DFT results

Compound; Space group; System; Method; Remark; Result; measured
Hf3ZrSe3STe4; Cm; -; PBE+D3(BJ); -; "mean bond length at the Se site for 3-fold coordination 2.671 Å; mean bond length at the S site for 3-fold coordination 2.539 Å"; -
ordered Hf0.5Ti0.5B(100) surface; No. 31; 7.8 Å thin film; GGA-PBE; doubtful: it includes the strain energy of another functional's geometry; specific surface energy 2.90 J m⁻²; -
wurtzite ZnO; P63mc; (10-10) surface, 5.7 Å film; GGA-PBE; -; valence band maximum below the vacuum level 5.84 eV; ionisation energy 7.82 eV ((10-10) face)
Ir2GaPb; No. 187; -; optB88-vdW; -; calculated band gap 0.00 eV; -
cubic CdF2(111) surface; -; 9.5 Å thin film; HSE06@PBE; -; valence band maximum below the vacuum level 9.97 eV; CdF2 (Fm-3m): ionisation energy 11.7 eV (photoemission threshold, UPS)
Ru3Pt; No. 44; -; r2SCAN+rVV10+SOC; -; density of states within about 0.4 eV of the Fermi energy 1.049 states/eV per atom; -
ordered Hf0.2Zr0.8; No. 187; neutral zirconium-on-hafnium antisite defect, 40-atom cell, Hf-rich growth conditions; SevenNet-l3i5 (machine-learned potential); -; defect formation energy -0.04 eV; -
Ga2NAs(11-20) surface; No. 156; 5.4 Å thin film; GGA-PBEsol; -; specific surface energy 0.45 J m⁻²; -
Zn2InAl3O8; No. 8; neutral zinc self-interstitial, 28-atom simulation cell; r2SCANh; -; "calculated width of the largest electronic gap close to EF 1.882 eV; calculated HOMO-LUMO gap 1.753 eV"; -
ordered Zr0.25Ti0.75; No. 194; -; GGA-PBEsol; -; "a-axis lattice constant 5.971 Å; unit-cell parameter c 4.696 Å; theoretical density 5.379 g/cm3; average nearest-neighbor distance 2.895 Å; smallest interatomic separation 2.877 Å"; -
Nb2CSn MAX phase; P63/mmc; N substituting for C, 25% N; r²SCAN; -; "a-axis lattice constant 3.271 Å; unit-cell parameter c 13.69 Å; average nearest-neighbor distance at the 6-coordinate dopant site 2.174 Å; ΔV_atom/V_atom -0.337 %"; -
TiMoN2O2(001) surface; No. 12; 12.6 Å thin film; optB88-vdW; -; calculated lowest direct band-gap energy E_dir 1.547 eV; -
GaAlO3(11-20) surface; No. 161; 7.3 Å thin film; GGA-PBEsol; -; E_vac − E_CBM 4.82 eV; -
CoSi2; P4/mmm; -; PET-OMat-S (machine-learned potential); -; formation enthalpy -0.34 eV atom⁻¹; CoSi2 (Fm-3m): formation enthalpy -24.6 kcal/mol (298 K)
HfZrSi2O8; No. 119; -; B3LYP; doubtful: it includes the strain energy of another functional's geometry; mixing energy relative to HfSiO4 and ZrSiO4 in the I41/amd structure 0.284 meV/atom; -
scheelite CaWO4(001) surface; -; 5.8 Å thin film; HSE06@PBE; -; calculated band gap 6.09 eV; -
HfVSe2Te2; Pm; sheet, 1 layer; PBE+D3(BJ); -; "density of states within about 0.2 eV of the Fermi energy 0.490 states/eV per atom; spin polarisation of the electronic states near the Fermi level 63.88 %; largest local magnetic moment (spin contribution) 1.458 μ_B"; -
bcc Fe(001) surface; No. 229; 8.5 Å thin film; GGA-PBE; -; "spin polarisation of the electronic states near the Fermi level -42.74 %; largest local magnetic moment (spin contribution) 2.943 μ_B"; -
GaAl3P3As; R3m; (11-20) surface, 7.8 Å film; LDA; -; valence band maximum below the vacuum level 5.72 eV; -
Na3Ag2Cl5; No. 166; -; PET-MAD-S 1.6 (machine-learned potential); -; compression modulus 35 GPa; -
Zn2SiGeN4; No. 7; -; SCAN; -; average electron effective mass 0.26 m_0; -
AlN; F-43m; neutral Al vacancy, 54-atom cell, Al-rich; MACE-MPA-0 (machine-learned potential); -; defect formation energy 8.10 eV; -
Li6CdCl8; No. 225; -; PBEsol+D3(BJ); -; "Poisson's ratio from the Hill-averaged bulk and shear moduli 0.220; longitudinal sound speed in the polycrystalline material 4.941 km s⁻¹; transverse acoustic velocity vT in polycrystalline form 2.960 km s⁻¹; Debye characteristic temperature from elastic data 377.8 K"; -
NiFe7N2; P4/mmm; -; r²SCAN; -; magnetic moment 1.96 Bohr magnetons per atom; -
zinc-blende InSb; F-43m; -; rev-vdW-DF2; -; volume 36.6 Å3/atom; volume 33.98 Å³/atom (diffraction)
ordered Al0.25Ga0.75N; No. 215; -; HSE06@PBE; -; calculated band gap 3.65 eV; Al0.25Ga0.75N (alloy, amorphous): optical gap 4.1 eV (film, from transmission cutoff near 300 nm, UV-visible transmission)
GeSi2N4; No. 6; -; GGA-PBEsol; -; "a-axis lattice constant 7.782 Å; b 2.978 Å; unit-cell parameter c 7.798 Å; theoretical density 3.912 g/cm3; average nearest-neighbor distance 1.761 Å; conventional unit cell angle β 119.8 degrees"; -
TaNbSe2Te2; No. 8; two-dimensional (2D) nanosheet, 1-layer-thick film; LDA; -; calculated band gap 0.00 eV; -
β-brass (CuZn); No. 221; substitutional indium impurity at the zinc site, 1 out of 16; GGA-PBE; -; "a-axis lattice constant 2.977 Å; average nearest-neighbor distance at the 8-coordinate dopant site 2.662 Å; ΔV_atom/V_atom 1.988 %"; -
BiSbSe2Te; -; Si substituting for Sb in a sheet, 1 in 7; HSE06+D3(BJ); doubtful; calculated width of the largest electronic gap close to EF 0.554 eV; -
InGaAlAs3; Imm2; neutral Li interstitial, 30-atom cell; GGA-PBE; -; maximum host-atom displacement Δr_max 0.072 Å; -
CaAg; Cmcm; (100) surface, 6.1 Å film; PET-OMAD-S (machine-learned potential); -; specific surface energy 0.70 J m⁻²; -